r2SCAN+SOC gives ZrCuAl2 (C2/m) a density of states N(E) averaged over approximately EF ± 0.4 eV of 0.294 states/eV per atom.

GGA-PBEsol predicts that the neutral hydrogen interstitial (Hᵢ) in ordered Sr₀.₈Ca₀.₂S (I4/mmm) (30-atom cell, from the pure elements) has a formation enthalpy of 1.77 eV.

r2SCAN+D3(BJ)-ATM predicts that a neutral arsenic vacancy (V_As) (site 4 of 5) in As₅B₆Sb (Pm) (48-atom cell, from the pure elements) (remark: doubtful: it includes the strain energy of another functional's geometry) has a formation enthalpy of 5.94 eV.

PET-OMAD-S (machine-learned potential) predicts that strontium nitride hydride (Fd3̄m) has a V/N of 19.1 Å³/atom.

r2SCAN+SOC predicts that the (110) facet of Ta-Nb-V-W compound TaNbVW (F4̄3m) (6.7 Å film) has a density of states N(E) averaged over approximately EF ± 0.2 eV of 1.259 states/eV per atom.

r²SCAN predicts that InGaP2 (P3m1) has a calculated minimum direct energy gap of 1.027 eV. When InGaP2 (alloy, F-43m) is measured, the band gap is 1.9 eV (295 K).

r2SCAN+D3(BJ) predicts that W substituting for Ti in TiAu2 (I4/mmm) (1 in 9) has a density of states N(E) averaged over approximately EF ± 0.4 eV of 0.514 states/eV per atom, a DOS spin polarization near EF of 38.79 %, a total spin moment per cell of 4.358 μ_B and a largest local spin magnetic moment μ_spin of 0.626 μ_B.

SevenNet-0 (machine-learned potential) gives a neutral P vacancy in Nb4B2SnP (P-6m2) (32-atom cell, from the pure elements) a formation enthalpy of 2.41 eV.